Computed values

Calculations on monoclinic RuTi2O5 (Cc) with r2SCAN+U yield a cell volume per atom of 11 A^3/atom. Calculations on triclinic Zn2NiSr3Sb4 (P-1) with r2SCAN yield a cell volume per atom of 28 A^3/atom. Calculations on rhombohedral WTiN3 (R-3) (spin-unpolarized) with r2SCAN yield a cell volume per atom of 11 A^3/atom. Calculations on triclinic MoSnAu2S6 (P1) with r2SCAN+rVV10 yield a cell volume per atom of 23 A^3/atom. Calculations on orthorhombic Hf3B (Pnma) with r2SCAN yield a cell volume per atom of 18 A^3/atom. Calculations on monoclinic TiMnCu2O6 (P2/m) with r2SCAN+U yield a cell volume per atom of 10 A^3/atom. With r2SCAN, we obtain for tetragonal Sn2Rh2FeTi2 (P-4m2) a cell volume per atom of 17 A^3/atom. With r2SCAN, we obtain for monoclinic Cu2Ca2Te3 (C2/m) a cell volume per atom of 27 A^3/atom. Calculations on Y2Pt3Si (Pc) with r2SCAN yield a cell volume per atom of 19 A^3/atom. With r2SCAN, we obtain for trigonal WInO (P-3) a cell volume per atom of 17 A^3/atom. With r2SCAN+U, we obtain for orthorhombic MnO (Pca2_1) a cell volume per atom of 14 A^3/atom. Experiment gives MnO (Fm-3m) a volume of 10.98 Å³/atom (diffraction). With r2SCAN, we obtain for rhombohedral BeMgO2 (R-3m) a cell volume per atom of 11 A^3/atom.